## CaSn2(OH)6 in R-3
DFT-r2SCAN results
ΔH_f: -1.41 eV per atom

## Y2ScCS2 in P6_3/mmc
DFT-PBEsol results
mass density: 4.60 g/cm3
energy relative to competing phases: 107 meV per atom
N(E_F): 0.45 per eV per atom

## BaLaGaO4 in P2_12_12_1
r2SCAN, at 300 K with vibrations results
equilibrium volume at 300 K (r2SCAN + phonons): 15.55 Å³/atom
measured: volume = 15.42 Å³/atom (diffraction)

## MgGa3ZrN5 in R3m
DFT-r2SCAN results
calculated E_g^dir: 2.47 eV

## AlTi2Nb2N5 in I4/mmm, spin-orbit: if heavy
r2SCAN with the coupling to phonons results
γ (r2SCAN, with SOC correction if any): 14.79 mJ/(mol K²)

## MoSe2 in P63/mmc, carriers: holes
a thermal average over PBEsol's bands (fitted to HSE06's) results
hole conductivity effective mass (HSE06 bands): 0.785 mₑ

## Na2Li4Lu4O9 in C2/m
DFT-HSE06 results
ΔH_f: -2.74 eV per atom

## ErZr2TaRu4 in P4/mmm, (102) surface plane
DFT-r2SCAN results
surface energy γ: 2.34 J m⁻²

## Be3SiO5 in P2_1
a learned potential, at 300 K with vibrations, on a structure that the potential relaxed and DFT didn't results
finite-temperature volume V at 300 K (MLIP, vibrations included): 8.26 Å³/atom

## Ti2BS in R-3m
DFT-PBEsol results
ΔH_f: -1.10 eV per atom

## Y6C2O2N in C2/m
DFT-r2SCAN results
magnetization M: 0.00 μB per atom

## InAlP2 in P3m1
LAK results
ΔH_f: -0.58 eV per atom

## LiCuCl4 in P21/c
perturbation theory (r2SCAN+U) results
high-frequency dielectric constant used as input to AMSET: 6.1

## KPb4LaSe6 in I41/amd, temperature: 300, mass of: K, mass: 204.4
Boltzmann equation in r2SCAN+rVV10, with K's mass set to 204.4 results
relative weight of four-phonon processes in the scattering of heat-conducting phonons at 300 K after changing the mass of one atomic species (r2SCAN Boltzmann transport): 16.3 %
phonon mean free path at 50% cumulative lattice thermal conductivity at 300 K (BTE, r2SCAN, one element's mass changed): 7.2 nm
a-axis lattice thermal conductivity κ_lat at 300 K with mass substitution on one element (r2SCAN, phonon BTE): 1.37 W m-1 K-1
phonon thermal conductivity along the b axis at T = 300 K from r²SCAN Boltzmann transport calculations with the mass of one atomic species modified: 1.37 W m-1 K-1
phonon thermal conductivity in the c direction at 300 K from the BTE with r2SCAN force constants and one element assigned a different mass: 0.93 W m-1 K-1

## CuPtF6 in P-1, temperature: 300
DFT-HSE06 results
relative weight of the four-phonon channel in the scattering of phonons that carry heat, from HSE06-based Boltzmann transport at 300 K: 11.0 %
phonon MFP at 50% of cumulative κ_L at 300 K from the HSE06 Boltzmann transport equation: 10.3 nm

## GaMoF6 in R-3
r2SCAN+U+rVV10 results
calculated E_g^dir: 4.64 eV
calculated SOC-corrected band gap: 4.58 eV

## ZnSbAs in P41212
DFT-HSE06 results
calculated E_g^dir: 1.38 eV

## CAsOF7 in P2_1/m
rev-vdW-DF2 results
mass density: 2.79 g/cm3
energy relative to competing phases: 27 meV per atom

## VS3 in P2_1/m
DFT-HSE06 results
calculated E_g^dir: 1.84 eV

## Ba2PdV2O8 in C2/m
DFT-r2SCAN results
mass density: 4.45 g/cm3
energy relative to competing phases: 35 meV per atom
cohesive energy (E_coh): 5.72 eV per atom

## kagome metal CsTi3Bi5, spin-orbit: if heavy
the Boltzmann equation for a metal (on r2SCAN's electron-phonon coupling, with PBEsol's spin-orbit correction) results
intrinsic (phonon-limited) resistivity ρ_e-ph at T = 300 K (r²SCAN plus SOC correction, if any): 44.23 μΩ·cm
phonon-limited resistivity along the most conductive direction at 300 K: 29.58 μΩ·cm
ρ_max/ρ_min over crystal directions: 163.47
electronic mean free path ℓ at T = 300 K from r²SCAN, with any spin–orbit coupling correction included: 5.9 nm
electron Drude lifetime τ_D at T = 300 K from r2SCAN, with spin–orbit correction if any: 9.4 fs
r2SCAN resistivity of a square wire of width 8 nm at 300 K, including any spin-orbit correction: 38.9 μΩ·cm

## LaTeCl in P4/nmm
DFT-HSE06 results
V/N: 28.5 Å³/atom

## YPd2Ga3 in P6/mmm
DFT-r2SCAN results
bulk modulus: 124 GPa

## LaY3SnSb3 in Pm-3m
DFT-r2SCAN results
ΔH_f: -1.21 eV per atom

## InBr3 in Fddd
DFT-r2SCAN results
mass density: 4.52 g/cm3
energy relative to competing phases: -179 meV per atom
cohesive energy (E_coh): 2.62 eV per atom
measured: InBr3 (C2/m): density = 4.74 g/cm³ (298 K), cohesive energy = 2.59 eV per atom (heats of formation)

## ZnIn2SiN4 in Pc
DFT-r2SCAN results
electron DOS mass: 0.19 mₑ
hole density-of-states effective mass: 1.74 mₑ
minimum energy separation to the next conduction band for states near the CBM: 2.44 eV
m*_e along the lightest axis: 0.19 mₑ
electron effective mass in the heaviest direction: 0.21 mₑ
splitting between the spin-up and spin-down conduction band minima: 0.00 eV

## K2GeH3 in P3m1
DFT-r2SCAN results
lowest of the three principal plasma energies: 0.34 eV
ratio of the two largest principal plasma energies (smaller/larger): 1
solar absorptance α_s (flat surface): 71 %
visible light transmittance of a film 200 nm thick: 16 %
−Re(ε)/Im(ε) at a wavelength of 555 nm: 0.00
R(555 nm): 11 %

## BaCuInS3 in Cmcm
vdW-DF3-opt2 results
V/N: 21.8 Å³/atom

## Li4LuSc3C2O4 in R-3m
DFT-r2SCAN results
static dielectric constant: 42.0

## Gd3Y5O12 in P1
DFT-r2SCAN results
bulk modulus: 146 GPa

## Pb2Re2O9 in I-4
DFT-r2SCAN results
shear elastic modulus: 5 GPa
Young's modulus (Y): 12 GPa

## KReN2 in P6_3/mmc
DFT-r2SCAN results
bulk modulus: 187 GPa